CRh₃Y (Pm-3m), +3% axial strain along [111] at fixed cross-section by PET-OMAD-S (machine-learned potential) (remark: without LO-TO splitting) → maximum zone-center phonon frequency (no LO-TO splitting) 326 cm⁻¹
Ga₂N₄ScY (R3m) by MACE-MPA-0 (machine-learned potential) (remark: without LO-TO splitting) → maximum zone-center phonon frequency (no LO-TO splitting) 583 cm⁻¹
hexagonal-diamond Ge (P6₃/mmc), (0001) in-plane biaxial strain of -0.75% by GFN1-xTB (tight binding) (remark: without LO-TO splitting) → maximum zone-center phonon frequency (no LO-TO splitting) 239 cm⁻¹ [expt.: unstrained Ge (4-layer polytype, P63/mmc): highest zone-centre phonon 299 cm⁻¹ (powder, Raman)]
GeTi (F-43m), cell parameters taken from SnGe by MACE-MPA-0 (machine-learned potential) (remark: without LO-TO splitting) → maximum zone-center phonon frequency (no LO-TO splitting) 183 cm⁻¹
Ca₂O₆TiZr (I4/m) by MACE-MPA-0 (machine-learned potential) (remark: without LO-TO splitting) → maximum zone-center phonon frequency (no LO-TO splitting) 799 cm⁻¹
Heusler CuRh₂Sn (Fm-3m), (001) in-plane biaxial strain of +2.4% by r²SCAN (remark: without LO-TO splitting) → maximum zone-center phonon frequency (no LO-TO splitting) 203 cm⁻¹
MgO₃Si (R32) by PBEsol (remark: without LO-TO splitting) → maximum zone-center phonon frequency (no LO-TO splitting) 817 cm⁻¹ [expt.: MgO3Si (R-3): highest zone-centre phonon 802 cm⁻¹ (powder, 293 K, Raman spectroscopy)]
CoIrMnSi (F-43m) by MACE-MPA-0 (machine-learned potential) (remark: without LO-TO splitting) → maximum zone-center phonon frequency (no LO-TO splitting) 291 cm⁻¹